Calculated properties

V2TaN3 in P-6m2, O incorporated on the N sublattice (next to 6 V), 8.33% O doping / DFT (LDA) / lattice constant a: 2.786 Å / lattice parameter c: 8.077 Å / average bond length at the dopant site (6 nearest neighbors): 2.081 Å / volume change per atom: 0.170 %
Bi2Se3, sheet / DFT (PBEsol) / lattice constant a: 4.110 Å / out-of-plane distance between the outermost atoms: 6.979 Å
WZrC2 in P-6m2, Hf incorporated on the Zr sublattice, 11.1% Hf doping / DFT (PBEsol) / lattice constant a: 3.037 Å / lattice parameter c: 5.777 Å / average bond length at the dopant site (6 nearest neighbors): 2.345 Å / volume change per atom: -0.180 %
AlGa2InO6 in Cm / DFT (PBEsol) / lattice constant a: 12.42 Å / lattice constant b: 3.097 Å / lattice parameter c: 5.923 Å / density: 5.653 g/cm3 / average nearest-neighbor distance ⟨d_NN⟩: 1.881 Å / average bond length from Al to its 6 closest atoms: 1.972 Å
InGa3As4 in R3m / DFT (PBEsol) / lattice constant a: 4.092 Å / lattice parameter c: 40.18 Å
Sn2HfGeN4 in Cm, Sb substituting for Ge, 1 in 4 / DFT (PBE) / lattice constant a: 9.652 Å / lattice constant b: 5.931 Å / lattice parameter c: 5.419 Å / average bond length at the dopant site (4 nearest neighbors): 2.130 Å / volume change per atom: 2.881 %
GaIn3As2Sb2 in Pm / DFT (PBEsol) / lattice constant a: 7.600 Å / lattice constant b: 4.382 Å / lattice parameter c: 7.635 Å
SnGa4SiO10 in Amm2, N incorporated on the O sublattice (site 2 of 6), 5% N doping / DFT (PBEsol) / lattice constant a: 10.00 Å / lattice constant b: 3.609 Å / lattice parameter c: 9.864 Å / average bond length at the dopant site (3 nearest neighbors): 1.931 Å / volume change per atom: 1.274 %
Zr2N in P42/mnm, O incorporated on the N sublattice, 12.5% O doping / DFT (r2SCAN) / lattice constant a: 5.414 Å / lattice parameter c: 3.302 Å / average bond length at the dopant site (6 nearest neighbors): 2.289 Å / volume change per atom: -0.146 %
WTiSi4 in F222 / DFT (PBEsol) / lattice constant a: 4.645 Å / lattice constant b: 8.190 Å / lattice parameter c: 8.531 Å
Cs2GeI6 in Fm-3m / DFT (PBEsol) / lattice constant a: 11.32 Å / density: 5.032 g/cm3 / average nearest-neighbor distance ⟨d_NN⟩: 3.043 Å / closest atom–atom distance: 2.768 Å
InLiCs2Cl6 in P4/mmm / DFT (PBEsol) / lattice constant a: 5.145 Å / lattice parameter c: 10.58 Å / density: 3.559 g/cm3 / average nearest-neighbor distance ⟨d_NN⟩: 2.692 Å / average bond length from In to its 6 closest atoms: 2.517 Å
TiSi4C5 in R3m, N substituting for C (site 4 of 5), 6.67% N / DFT (PBEsol) / lattice constant a: 3.093 Å / lattice parameter c: 38.98 Å / average bond length at the dopant site (4 nearest neighbors): 1.940 Å / volume change per atom: -0.623 %
In2Ga3Sb5 in Cm / DFT (r2SCAN) / lattice constant a: 7.720 Å / lattice constant b: 4.457 Å / lattice parameter c: 18.43 Å
SnPb4Se5 in R-3m / DFT (PBE) / lattice constant a: 4.375 Å / lattice parameter c: 53.60 Å
WMoS3Te in P3m1, Br substituting for S (site 1 of 3), 1 in 12 / PBE+D3(BJ) / lattice constant a: 3.238 Å / lattice parameter c: 12.61 Å / average bond length at the dopant site (3 nearest neighbors): 2.651 Å / volume change per atom: 1.527 %
Bi2Cs in Fd-3m, Pb incorporated on the Bi sublattice, 1 out of 16 / DFT (PBEsol) / lattice constant a: 9.620 Å / average bond length at the dopant site (6 nearest neighbors): 3.384 Å / volume change per atom: -0.038 %
Ge2N2O in Cmc21 / DFT (r2SCAN) / lattice constant a: 9.340 Å / lattice constant b: 5.782 Å / lattice parameter c: 5.130 Å / density: 4.537 g/cm3 / average nearest-neighbor distance ⟨d_NN⟩: 1.787 Å / average bond length from Ge to its 4 closest atoms: 1.813 Å [observed: a = 9.312, b = 5.755, c = 5.105 Å (diffraction, on the paper's own axes)]
Ga2In4Se5S, sheet / DFT (PBEsol) / lattice constant a: 3.877 Å / lattice constant b: 20.18 Å / out-of-plane distance between the outermost atoms: 5.339 Å
ZnMgSe2 in P63mc / DFT (PBE) / lattice constant a: 4.148 Å / lattice parameter c: 13.56 Å / density: 4.071 g/cm3 / average nearest-neighbor distance ⟨d_NN⟩: 2.512 Å / closest atom–atom distance: 2.485 Å
Sn3SiGe4 in P3m1, In incorporated on the Si sublattice, 1 out of 4 / DFT (PBEsol) / lattice constant a: 4.233 Å / lattice parameter c: 13.92 Å / average bond length at the dopant site (4 nearest neighbors): 2.624 Å / volume change per atom: 1.460 %
WMoO6 in P4/n, V substituting for Mo, 1 in 4 / DFT (PBEsol) / lattice constant a: 5.260 Å / lattice parameter c: 7.921 Å / average bond length at the dopant site (5 nearest neighbors): 1.825 Å / volume change per atom: 1.643 %
Ga2MgGeN4 in I-4, Zn incorporated on the Ga sublattice (site 2 of 2), 1 out of 10 / DFT (PBEsol) / lattice constant a: 4.488 Å / lattice parameter c: 9.188 Å / average bond length at the dopant site (4 nearest neighbors): 1.997 Å / volume change per atom: 0.263 %
Ge3Si4 in Cm / DFT (r2SCAN) / lattice constant a: 12.96 Å / lattice constant b: 3.912 Å / lattice parameter c: 11.72 Å / β (conventional cell): 95.75 degrees